DFT results

## LiTeO3F (C2/m)
r²SCAN+D3(BJ) results
remark: without LO-TO splitting
highest zone-center phonon: 893 cm-1

## TiRh2 (Cmmm)
HSE results
formation energy: -0.89 eV/atom

## MgAu2SnTe4 (I-4)
r²SCAN results
lowest optical phonon at the zone centre (negative if imaginary): 13.82 cm⁻¹

## Hf5TiFe4Ni2 (I4/mmm)
r²SCAN results
density: 11.82 g/cm³
mean distance to the nearest neighbour: 2.677 Å
lattice constant a: 4.345 Å
lattice constant c: 19.07 Å
mean distance from Hf to its 8 nearest neighbours: 2.701 Å
mean distance from Ti to its 8 nearest neighbours: 2.649 Å

## ordered Si0.5Ge0.5 (Amm2)
HSE results
calculated band gap: 0.99 eV
experimental value: Si0.5Ge0.5 (alloy, amorphous): optical gap = 1.43 eV (film, hydrogenated a-Si,Ge:H, about 50 at.% Ge, magnetron sputtered, Tauc plot)

## PtZn2In (I-4m2)
AM05 results
formation energy: -0.28 eV/atom

## AgBO2 (I-42d)
GW (G0W0 from r²SCAN) results
calculated smallest direct gap: 3.499 eV

## YAl2GaN4 (Pmm2)
GGA-PBEsol results
electron effective mass: 0.53 m_e

## Ga4C3 (R-3m), +1.6% biaxial strain in the (0001) plane, other dimensions held
GGA-PBEsol results
energy relative to the unstrained cell: 8.059 meV/atom
mean in-plane stress, positive in tension: 6.335 GPa

## BaCuGaSi2 (I-4m2)
GGA-PBEsol results
remark: without LO-TO splitting
highest zone-center phonon: 365 cm-1

## SrCaF4 (R-3m)
GGA-PBEsol results
calculated band gap: 6.85 eV

## YCd2AsO6 (R3)
MGGAC results
hole mass (harmonic mean over directions): 2.814 m_e

## BaSrBiTaO6 (R3)
GGA-PBEsol results
mean electronic relative permittivity: 5.525
long-wavelength refractive index (mean over directions): 2.350
birefringence (extraordinary less ordinary index): -0.050

## Ag2CdGeTe2Se2 (C2), +0.75% biaxial strain in the (100) plane
r²SCAN results
volume: 29.3 Å³/atom

## TlZnRhI6 (P312)
r²SCAN+D3(BJ)-ATM+SOC results
formation energy: -0.68 eV/atom

## K2NiF4-type Ca2SiO4 (I4/mmm), +2.4% uniaxial strain along [110], other dimensions held
r²SCAN results
energy relative to the unstrained cell: 6.232 meV/atom
uniaxial stress, positive in tension: 7.607 GPa

## YNiHgGe2 (I-4m2), +0.75% biaxial strain in the (001) plane
r²SCAN results
strain normal to the (001) plane: -0.759 %

## BaRuZnGe2 (I-4m2)
revTPSS results
formation energy: -0.33 eV/atom

## In2SeBr2Cl2 (Fmmm)
MACE-MPA-0 (machine-learned potential) results
shear modulus (Hill average): 6.03 GPa
Young's modulus (Hill average): 16.01 GPa
highest zone-centre vibration of the computed cell: 236.3 cm⁻¹
energy of mixing from In2SeCl4 and In2SeBr4 in the I4/mmm structure: 1.818 meV/atom
Poisson's ratio (Hill average): 0.328
longitudinal speed of sound in a polycrystal: 2.515 km/s

## K2AlInTe4 (I-42m)
GGA-PBEsol results
volume: 32.3 Å³/atom

## Nb2FeMn (Fm-3m)
HSEsol results
remark: doubtful
lowest optical phonon at the zone centre (negative if imaginary): 159.7 cm⁻¹

## RuNO2F6 (Cmmm)
rVV10 results
remark: doubtful
electron effective mass: 5.65 m_e

## Ba4In3Ga3Si2 (Imm2)
r²SCAN results
formation energy: -0.52 eV/atom

## MgCN2 (C2/m)
revPBE0 results
calculated band gap: 5.86 eV

## ordered PbSi0.25Ge0.75 (R3m)
r²SCAN results
density of states within about 0.2 eV of the Fermi level: 0.362 states/eV per atom

## Nb2Ti3Ir (R-3m)
SevenNet-0 (machine-learned potential) results
elastic constant C44: 39.95 GPa
Poisson's ratio (Hill average): 0.402
longitudinal speed of sound in a polycrystal: 4.912 km/s
transverse speed of sound in a polycrystal: 1.988 km/s
elastic Debye temperature: 258.6 K

## PtS2Cl2 (C2/m)
vdW-DF-cx results
shear modulus (Hill average): 24.02 GPa
Young's modulus (Hill average): 59.44 GPa
Poisson's ratio (Hill average): 0.237

## LiHfPdGa (F-43m)
DFT-LDA results
remark: without LO-TO splitting
highest zone-center phonon: 408 cm-1

## NiPt2Se6 (R-3)
r²SCAN+D3(BJ) results
density: 8.603 g/cm³
mean distance to the nearest neighbour: 2.429 Å
lattice constant a: 6.366 Å
lattice constant c: 15.22 Å
mean distance from Ni to its 6 nearest neighbours: 2.408 Å
mean distance from Pt to its 6 nearest neighbours: 2.506 Å

## 1T-MnO2
PBEsol+SOC results
calculated band gap: 0.62 eV
experimental value: MnO2 (P42/mnm): band gap = 0.26 eV (powder)

## PdAuO2 (R-3m), on the lattice of PdGaO2
GGA-PBEsol results
density of states within about 0.2 eV of the Fermi level: 0.757 states/eV per atom
mean Fermi velocity: 3.579 10⁵ m/s
Drude plasma energy (mean over directions): 5.769 eV
Drude plasma energy (in the basal plane): 5.198 eV
Drude plasma energy (along c): 6.769 eV
resistivity times mean free path, ρλ (mean over directions): 7.522 10⁻¹⁶ Ω m²

## Zn2Sb2O7 (C2/m)
MACE-MPA-0 (machine-learned potential) results
formation energy: -1.46 eV/atom